First-principles data

lead(II) zirconate (PbZrO₃) (Imma)
functional: BEEF-vdW
theoretical widest gap near the Fermi level: 2.291 eV
theoretical gap between filled and empty levels: 2.291 eV

CsHS2O7 (P-1), N substituting for O (site 7 of 7), 1 in 28
functional: HSE06
theoretical widest gap near the Fermi level: 4.444 eV
theoretical gap between filled and empty levels: 2.997 eV
net spin moment of the cell: 1 μB
largest spin moment on one atom: 0.554 μB

rhombohedral double perovskite Ba₂BiTaO₆, substitutional gallium impurity at the bismuth site, 1 in 4
functional: DD-RSH-CAM
theoretical widest gap near the Fermi level: 4.304 eV
theoretical gap between filled and empty levels: 4.304 eV
experiment: Ba2BiTaO6 (R-3): band gap 3.2 eV (film, 40 nm, optical absorption)

monoclinic zinc diarsenide, substitutional cadmium impurity at the zinc site (site 1 of 2), 1 in 16
functional: HSE12
theoretical widest gap near the Fermi level: 1.071 eV
theoretical gap between filled and empty levels: 1.071 eV
experiment: undoped ZnAs2 (P21/c): band gap 0.9 eV (298 K)

SnSiO₄ (Cmmm), substitutional titanium impurity at the tin site, 1 in 4
functional: HISS
theoretical widest gap near the Fermi level: 4.834 eV
theoretical gap between filled and empty levels: 4.834 eV

SrCu₂GeS₄ (P3₂21), neutral strontium self-interstitial, 24-atom cell
functional: HSE06
theoretical widest gap near the Fermi level: 1.931 eV
theoretical gap between filled and empty levels: 1.931 eV
experiment: undoped SrCu2GeS4 (trigonal): band gap 2.8 eV

MgCd₄Zn₂Te₇ (Imm2), substitutional aluminum impurity at the zinc site (site 1 of 2), 1 in 4
functional: LDA
theoretical widest gap near the Fermi level: 0.727 eV
theoretical gap between filled and empty levels: 0.000 eV

potassium dititanate (K₂Ti₂O₅) (C2/m)
functional: WC
theoretical widest gap near the Fermi level: 3.295 eV
theoretical gap between filled and empty levels: 3.295 eV

TlGe₃SbTe₅ (Cm), neutral antimony on the tellurium site (site 1 of 5), 30-atom cell
functional: TASK
theoretical widest gap near the Fermi level: 0.890 eV
theoretical gap between filled and empty levels: 0.000 eV

CaSbO4 (P-1), F substituting for O (site 2 of 4), 1 in 16
functional: GW (G₀W₀@r2SCAN)
remark: doubtful
theoretical widest gap near the Fermi level: 2.051 eV

Y3Sc4N7 (I4mm)
functional: HSE06
theoretical widest gap near the Fermi level: 0.988 eV
theoretical gap between filled and empty levels: 0.988 eV

ZrGe₂N₄ (R3m), substitutional tin impurity at the germanium site (3-fold site), 1 in 8
functional: HSE06
theoretical widest gap near the Fermi level: 2.102 eV
theoretical gap between filled and empty levels: 2.102 eV